With r²SCAN, we obtain for Sc4Ir3Hg2 (space group Cmmm) a volume of 18.7 Å3/atom. Calculations on LiSbO2 (space group C2/c) with optB86b-vdW yield a volume of 15.2 Å3/atom. With vdW-DF-cx, we obtain for Bi4GeS7 (space group P2_1/m) a volume of 24.1 Å3/atom. Calculations on garnet-type Ga3Sc2La3O12 with r²SCAN yield a volume of 13.3 Å3/atom. Calculations on In2ZnSe4 (space group Fd-3m) with r²SCAN yield a volume of 24.9 Å3/atom. As measured, In2ZnSe4 (I-4) has a volume of 26.60 Å³/atom (diffraction). With GGA-PBEsol, we obtain for Hf7B10N2 (space group P-6m2) a volume of 10.1 Å3/atom. Calculations on Au4Ac2La2Ba (space group Immm) with r²SCAN yield a volume of 32.9 Å3/atom. With r²SCAN, we obtain for MnScB2 (space group Pnma) a volume of 10.7 Å3/atom. With r²SCAN, we obtain for ZrNi4Si2 (space group P42/mnm) a volume of 12.5 Å3/atom. With r²SCAN, we obtain for V4Ga2O9 (space group P-3c1) a volume of 9.9 Å3/atom. Calculations on Al2Se3O12 (space group P2_13) with r²SCAN yield a volume of 13.8 Å3/atom. Calculations on TcSn2La12SrO24 (space group R-3) with r²SCAN yield a volume of 17.4 Å3/atom.